Calculated properties

Crystal	Space group	System	Functional	Remark	Computed E_gap [eV]	observed
3C-SiC	-	+3% biaxial strain in the (111) plane, other dimensions held	HSE06 hybrid DFT	-	2.12	unstrained SiC (3C, F-43m): band gap 2.3 eV (indirect)
cubic SrF2	Fm-3m	-	HSE06@PBE	-	9.16	-
tetragonal Ga₂AlP₃	I4̄m2	-	GW (G0W0 from PBEsol)	-	2.17	-
monoclinic InGaAlAs₃	Cm	-	GW (G0W0 from PBE)	-	1.32	-
GeSiCS	-	2D form	DFT-LDA	-	0.53	-
K2BaGeO4	I-4	at 3 GPa	DFT (PBEsol)	-	3.16	-
rhombohedral Sn₃PO₄F₃	R3	-	HSE06@PBE	-	4.82	band gap 4.31 eV (powder, 295 K, diffuse reflectance)
cubic CrSe₂	Fd3̄m	-	rev-vdW-DF2	-	0.00	CrSe2 (1H (trigonal prismatic) monolayer, P63/mmc): band gap 0.75 eV (monolayer, film, nanostructure, scanning tunneling spectroscopy)
cubic ZrO2	Fm-3m	-	GW (G0W0 from PBE)	-	4.72	band gap 5.8 eV (cubic fluorite, indirect)
tetragonal NbZrCN	P4/mmm	-	r2SCAN meta-GGA	-	0.00	-
GaAlO3	R3	+3% biaxial strain in the (0001) plane	LAK	-	4.26	GaAlO3 (alloy, R-3c): band gap 6.45 eV (film, XPS energy-loss onset)
rhombohedral Al₂S₃	R3̄c	-	DFT (PBE)	-	2.43	Al2S3 (wurtzite): band gap 4.1 eV (298 K)
monoclinic Ga₄Al₂P₅As	Cm	-1% biaxial strain in the (001) plane	HSE06@PBE	-	2.07	-
monoclinic LuScSi₂O₇	C2	-	DFT (PBE)	-	4.75	-
Lu2ScAlO6	I4/m	at 3 GPa	LAK	-	4.22	-
tetragonal KLaSn₂O₆	P4/mmm	-	DFT (PBEsol)	-	1.81	-
trigonal NaLiFe₄O₆	P3̄m1	-	DFT (PBE)	-	0.00	-
ScCrC2	P63/mmc	-	BLYP	-	0.00	-
calcite-type GaBO3	R-3c	-	PBE0@PBE	-	6.33	-
monoclinic CrTiCN	Cm	-	revPBE	-	0.00	-
tetragonal TaN	I4₁md	-	PBEsol0	-	1.46	TaN (ε, hexagonal, P-62m): band gap 0 eV (a metal, no gap)
tetragonal La₂AuO₄	I4/mmm	-	DFT (PBEsol)	-	0.00	-
tetragonal WPt₃	I4/mmm	-	PW91	-	0.00	-
orthorhombic MnFe₂Pd₄Co₅	Pmm2	-	DFT-LDA	-	0.00	-
LuGaO3	P3m1	-	GW (G0W0 from PBE)	doubtful	0.25	-
TiO2	Pa-3	on the lattice of SnO2	HSE06 hybrid DFT	-	2.53	unstrained TiO2 (anatase, I41/amd): band gap 3.2 eV (bulk value)
orthorhombic ordered Nb₀.₇₅Ta₀.₂₅O₂	C222	+0.75% shear strain between [100] and [001]	DFT (PBEsol)	-	0.00	-
famatinite-type Cu₃SbSe₄	-	+3% biaxial strain in the (001) plane	PBE+D3(BJ)	-	0.00	unstrained Cu3SbSe4 (I-42m): band gap 0.3 eV (polycrystal, Goldsmid-Sharp thermal gap from the measured Seebeck maximum)
trigonal Ge₂Sc₂Te₅	P3̄m1	+1% uniaxial strain along [1-100]	HSEsol	-	1.10	-
orthorhombic W₂MoSi₆	C222	+2.4% biaxial strain in the (100) plane	r²SCANh	-	0.46	-
monoclinic ordered Ge₀.₇₅Si₀.₂₅O₂	C2/m	-2.4% uniaxial strain along [001]	HSE06@PBE	-	4.40	-
tetragonal HfCrN₂	P4/mmm	on the lattice of TiCrN2	DFT (PBEsol)	-	0.00	-